* CaPdZn<sub>6</sub> in P4/mmm: DFT (PBEsol) theoretical band-gap energy 0.00 eV
* CrB-type manganese monoboride: DFT (PBEsol) magnetization M 0.81 μB per atom; vs experiment: saturation moment per atom 0.77 μB (10 K, vibrating-sample magnetometry)
* Li<sub>2</sub>Ge in Cmcm: DFT-LDA N(E) within ~0.2 eV of E<sub>F</sub> 0.214 states/eV per atom
* MgGa<sub>4</sub>O<sub>7</sub> in C2/c: DFT (PBEsol) frequency of the lowest Γ-point optical mode (negative values denote imaginary frequencies) 54.33 cm^-1, orientationally averaged electronic relative permittivity ε<sub>r</sub>,∞ 3.506, zero-frequency electronic refractive index (directional average) 1.872
* Pd3Ag in Pmm2: HSEsol+SOC theoretical band-gap energy 0.00 eV
* CoNiB in Fmmm: HSE06 hybrid DFT mean atomic volume 8.8 A^3/atom
* NaBrF<sub>2</sub> in P6<sub>3</sub>/mmc: r2SCAN meta-GGA mean atomic volume 18.1 A^3/atom
* Au<sub>3</sub>Tl<sub>2</sub>InO<sub>6</sub> in C2/m: TASK N(E) within ~0.4 eV of E<sub>F</sub> 0.209 states/eV per atom
* orthorhombic copper germanate: TPSSh (remark: not the ground state) max. atomic spin moment m<sub>s</sub> 0.702 μ_B
* Cu<sub>2</sub>In in C2/c, biaxially strained by +1.2% in the (010) plane: HSE06 hybrid DFT mean atomic volume 15.4 A^3/atom
* MgCuAs in P4/nmm: r2SCAN meta-GGA lattice constant a 3.961 Å, c 6.269 Å, density 5.497 g/cm³, avg. NN distance r<sub>NN</sub> 2.582 Å, mean interatomic distance between arsenic and its 9 nearest neighbouring atoms 2.684 Å; vs experiment: a = 3.96, c = 6.23 Å (Cu2Sb type)
* Sc<sub>2</sub>AlIn<sub>3</sub>Se<sub>6</sub> in Cm: HSE06 hybrid DFT (remark: doubtful: the cells may differ in a second way, such as a distortion that only some of them made, so their differences needn't come from the stated change) m<sub>h</sub>* (harmonic average over directions) 0.418 m₀, ΔE<sub>mix</sub> vs. R3m ScInSe<sub>2</sub> and R3m AlInSe<sub>2</sub> 14.49 meV per atom